1. CaMgCl4 (C2/m): PET-OMAD-S+D3(BJ) (machine-learned potential) mean atomic volume 23.3 Å3/atom
2. NbWSe4 (Cmmm): DFT-PBEsol mean atomic volume 21.7 Å3/atom
3. Ba2Cu3O4Cl2 (I4/mmm): SevenNet-0 (machine-learned potential) mean atomic volume 20.3 Å3/atom; vs observed: volume = 19.10 Å³/atom (diffraction)
4. InN (indium(III) nitride): PBE+D3(BJ) mean atomic volume 16.0 Å3/atom; vs observed: volume = 15.39 Å³/atom (diffraction)
5. ordered Hf0.5Zr0.5N (C2/m), -3.6% uniaxial strain along [010]: DFT-PBE mean atomic volume 11.7 Å3/atom
6. 2H-tungsten(IV) selenide (P63/mmc), -3% biaxial strain in the (0001) plane: PBE+D3(BJ) mean atomic volume 18.9 Å3/atom; vs observed: unstrained WSe2 (P63/mmc): volume = 20.15 Å³/atom (diffraction)
7. NbMoCo6 (P-6m2), -0.75% uniaxial strain along [0001]: DFT-PBE mean atomic volume 11.7 Å3/atom
8. ordered Mg0.6Cd0.4O (Immm), +1% biaxial strain in the (001) plane: MACE-MPA-0+D3(BJ) (machine-learned potential) mean atomic volume 11.1 Å3/atom
9. PbTi2SnO6 (P4/mmm): DFT-PBEsol mean atomic volume 12.0 Å3/atom
10. cubic copper(II) chromite, +0.75% biaxial strain in the (111) plane: PET-OMat-S (machine-learned potential) mean atomic volume 10.9 Å3/atom; vs observed: unstrained CuCr2O4 (I41/amd): volume = 10.13 Å³/atom (295 K, diffraction)
11. MnCoP (Pnma), -2.25% biaxial strain in the (001) plane: MACE-MPA-0 (machine-learned potential) mean atomic volume 10.9 Å3/atom; vs observed: unstrained MnCoP (Pnma): volume = 11.64 Å³/atom (diffraction)
12. ordered MnGa0.5Al0.5 (Pmmm), spins alternating (010) planes: DFT-PBE mean atomic volume 13.4 Å3/atom
13. MnNiAgIn (P4mm): DFT-PBE (remark: not the ground state) mean atomic volume 16.1 Å3/atom
14. anatase-type zirconium oxide (I41/amd), -0.5% uniaxial strain along [001]: rigid-ion Morse (force field) mean atomic volume 14.2 Å3/atom; vs observed: unstrained ZrO2 (P21/c): volume = 11.73 Å³/atom (298 K, diffraction)
15. Cd2ZnTe3 (P3m1), P3m1 order with 33% unlike pairs: MACE-MPA-0 (machine-learned potential) mean atomic volume 34.4 Å3/atom
16. CaGa2As2 (R-3m): PET-MAD-S 1.6 (machine-learned potential) mean atomic volume 23.0 Å3/atom
17. MgCoO2 (P3m1): rigid-ion Morse (force field) (remark: not the ground state) mean atomic volume 12.0 Å3/atom
18. TiTaSi2 (Pmm2), at 2.5 GPa: PET-MAD-S 1.6 (machine-learned potential) mean atomic volume 14.8 Å3/atom
19. NiAg2Al5 (Pmm2), -2.4% biaxial strain in the (001) plane: EAM (force field) (remark: doubtful: it relaxed to a cell whose proportions differ from the given one's by over 8%) mean atomic volume 16.0 Å3/atom
20. Br2Cl3F3 (Cm), -3.6% uniaxial strain along [010]: PET-MAD-S 1.6+D3(BJ) (machine-learned potential) mean atomic volume 20.2 Å3/atom
21. AuCo4In3 (P-6m2), at 5 GPa: DFT-PBEsol mean atomic volume 15.5 Å3/atom
22. Mo3CrS4Se4 (P3m1), +0.8% uniaxial strain along [11-20]: rVV10 mean atomic volume 19.6 Å3/atom
23. Ti3Ta2Al11 (P4mm): PET-MAD-S 1.6 (machine-learned potential) mean atomic volume 15.8 Å3/atom
24. Pb2BiAsO6 (P4/mmm): DFT-PBEsol mean atomic volume 14.2 Å3/atom
25. ordered Si0.5Ge0.2Sn0.3 (R3m), -4.5% biaxial strain in the (0001) plane: GFN1-xTB (tight binding) mean atomic volume 24.3 Å3/atom
26. InBAs2 (P-4m2), +4.5% biaxial strain in the (001) plane: DFT-PBE mean atomic volume 22.0 Å3/atom
27. Ge3Si11 (Imm2), at 6 GPa: GFN1-xTB (tight binding) mean atomic volume 21.1 Å3/atom
28. 1T-tantalum(IV) selenide, -1% biaxial strain in the (0001) plane: optB88-vdW mean atomic volume 22.4 Å3/atom; vs observed: unstrained TaSe2 (P63/mmc): volume = 21.75 Å³/atom (diffraction)
29. MoW2 (P-3m1): PET-MAD-S 1.6 (machine-learned potential) mean atomic volume 15.9 Å3/atom
30. CdSnO3 (cadmium metastannate) (C2/m), +2% biaxial strain in the (001) plane: MACE-MPA-0 (machine-learned potential) mean atomic volume 14.8 Å3/atom
31. rock-salt caesium hydride (Fm-3m): DFT (LDA) mean atomic volume 28.3 Å3/atom; vs observed: volume = 32.40 Å³/atom (diffraction)
32. MgLiSn (F-43m), +3% uniaxial strain along [111]: SCAN mean atomic volume 21.9 Å3/atom